DFT results

formula & method & largest atomic moment [μB] & magnetisation [T] & lead of parallel spins over the best other order [meV per magnetic atom] & experiment \\
\hline
crednerite CuMnO$_2$ & r2SCAN+rVV10 & 3.25 & 0.00 & -52 & ordered moment 3.03 μB (for Mn, roughly, at 4 K, by neutron diffraction, on a powder) \\